DFT results

Formula & Space group & System & experiment & Theory & Remark & Result \\
\hline
hexagonal WHfN2 & #187 & +1.2% uniaxial strain along [0001] & - & CHGNet 0.3.0 (machine-learned potential) & - & volume 11.1 Å³ per atom \\
rhombohedral AlGaSc2N4 & #160 & - & - & DFT (PBE) & - & hole mass (harmonic mean over directions) 0.652 m_e; shear modulus (Hill average) 127.1 GPa; Young's modulus (Hill average) 317.1 GPa; elastic constant C11 419.7 GPa; elastic constant C12 121.7 GPa \\
monoclinic AlGa2In3N6 & #8 & +1% uniaxial strain along [001], other dimensions held & - & SevenNet-0 (machine-learned potential) & - & energy relative to the unstrained cell 1.016 meV/atom; uniaxial stress, positive in tension 2.361 GPa \\
monoclinic ordered Sc0.8Al0.2N & #12 & - & - & r2SCAN meta-GGA & - & lowest optical phonon at the zone centre (negative if imaginary) 198.5 cm⁻¹ \\
tetragonal NaRbO & #129 & at 6 GPa & - & HSE06@PBE & - & calculated smallest direct gap 3.278 eV \\
orthorhombic TaW3Si8 & #71 & - & - & PET-OMat-S (machine-learned potential) & - & bulk modulus 205 GPa \\
hexagonal ZrSeTe & #186 & - & - & vdW-DF-cx & - & volume 27.8 Å³ per atom \\
hexagonal CuCo & #187 & - & - & DFT-LDA & - & net moment 0.72 μB per atom \\
rhombohedral AlCu3Pt & #160 & - & - & PET-OMat-S (machine-learned potential) & - & volume 13.4 Å³ per atom \\
tetragonal Zr2GeSiO8 & #119 & - & - & rigid-ion Morse (force field) & - & volume 11.4 Å³ per atom \\
thortveitite-type indium germanate & #12 & at 5 GPa & In2Ge2O7 (C2/m) at ambient pressure: volume 12.54 Å³/atom (diffraction) & DFT (PBEsol) & - & volume 12.8 Å³ per atom \\
CoNiO4 & R-3m & - & - & PBE+D3(BJ) & - & density of states within about 0.2 eV of the Fermi level 0.402 states/eV per atom; spin polarisation near the Fermi level -70.44 %; largest spin moment on one atom 0.736 μB \\
tetragonal Cd2SO & #123 & - & - & PET-OMat-S (machine-learned potential) & - & volume 17.4 Å³ per atom \\
trigonal CuRhCs4C4 & #164 & +1.5% biaxial strain in the (11-20) plane & - & DFT (PBEsol) & - & volume 28.4 Å³ per atom \\
face-centered cubic cobalt & - & spins ferromagnetic & Co (A1, Fm-3m): band gap 0 eV (metallic, no gap) & DFT-LDA & - & calculated band gap 0.00 eV \\
tetragonal Ni2PdHfGe2 & #99 & - & - & DFT (PBEsol) & - & density of states within about 0.2 eV of the Fermi level 0.994 states/eV per atom \\
monoclinic Fe3Mn & #12 & - & - & DFT (PBE) & - & net moment 0.00 μB per atom \\
trigonal Ga3NP2 & #156 & - & - & DFT-LDA & - & volume 16.8 Å³ per atom \\
tetragonal TaBiPb2O6 & #87 & - & - & SevenNet-0 (machine-learned potential) & - & lowest optical phonon at the zone centre (negative if imaginary) -121.9 cm⁻¹ \\
Li2Br3 & R-3c & at 8 GPa & - & DFT (PBEsol) & - & volume 18.3 Å³ per atom \\
hexagonal tin dioxide & #180 & - & SnO2 (tetragonal, P42/mnm): formation enthalpy -580.7 kJ/mol (298 K) & r2SCAN meta-GGA & - & energy of formation -1.36 eV per atom \\
hexagonal ordered W0.5Mo0.5N & #194 & -1.5% uniaxial strain along [0001] & - & WC & - & density of states within about 0.2 eV of the Fermi level 0.346 states/eV per atom \\
monoclinic PtTi2ZrSi4 & #6 & - & - & PET-OMat-S (machine-learned potential) & - & volume 15.8 Å³ per atom \\
vacancy-ordered double perovskite cesium tin(IV) iodide & - & +1% biaxial strain in the (110) plane & - & MACE-MPA-0 (machine-learned potential) & - & energy relative to the unstrained cell 0.440 meV/atom; mean in-plane stress, positive in tension 0.148 GPa \\
monoclinic AlSc2LaN4 & #10 & - & - & DFT (PBE) & without LO-TO splitting & top optical phonon 634 cm⁻¹ \\
Pb2Pd3Al & R-3m & - & - & PET-MAD-S 1.6 (machine-learned potential) & - & volume 18.9 Å³ per atom \\
orthorhombic ordered Hf0.25Zr0.75O2 & #25 & -2.4% uniaxial strain along [010] & - & MACE-MPA-0 (machine-learned potential) & - & volume 11.6 Å³ per atom \\
cubic cadmium sulfide & #216 & - & band gap 2.41 eV (cubic) & HSE06@PBE & - & calculated smallest direct gap 2.039 eV \\
rhombohedral CuNi2Ru & #160 & - & - & WC & - & net moment 0.16 μB per atom \\
fcc nickel & - & - & bulk modulus 186 GPa & DFT-LDA & - & bulk modulus 251 GPa \\
orthorhombic Ti2PbSrO6 & #25 & +0.8% biaxial strain in the (100) plane & - & r2SCAN meta-GGA & - & calculated smallest direct gap 2.588 eV \\
tetragonal Co3Pt3Fe2 & #99 & - & - & DFT (PBE) & - & density of states within about 0.2 eV of the Fermi level 0.750 states/eV per atom; spin polarisation near the Fermi level -49.36 %; largest spin moment on one atom 2.918 μB \\